Computed values

[PBEsol] Zn3SO2 (Pm): volume = 13.9 A^3/atom
[PET-OMat-S (machine-learned potential)] BaAu2Sn2 (P21/m): volume = 27.2 A^3/atom; vs measured: BaAu2Sn2 (P4/nmm): volume 25.76 Å³/atom (273 K, diffraction)
[OFR2] TaRhPtCu (F-43m): volume = 14.5 A^3/atom
[PET-OMAD-S (machine-learned potential)] BSi2As (I-42d): volume = 16.1 A^3/atom
[r2SCAN+rVV10] ordered Cd0.6Zn0.4Se0.2Te0.8 (I-4m2): volume = 30.6 A^3/atom
[GFN1-xTB (tight binding)] 1T-TiS2 (remark: doubtful: it relaxed to a cell whose proportions differ from the given one's by over 8%): volume = 17.3 A^3/atom; vs measured: volume 18.96 Å³/atom (diffraction)
[PBEsol] ordered Sr0.5Ca0.5LiSn (P-3m1): volume = 26.1 A^3/atom
[r2SCAN+D3(BJ)-ATM] wurtzite MgSe: volume = 26.0 A^3/atom
[r2SCAN] Mg3Zn3S2Te3Se (Cm), +2% uniaxial strain along [010]: volume = 26.6 A^3/atom
[PBEsol] Zr5Ir (Cmmm): volume = 19.8 A^3/atom
[HSE06] Cd5ZnSSe5 (R3): volume = 27.4 A^3/atom
[PBEsol] CaTlInBr3Cl (Cm): volume = 32.8 A^3/atom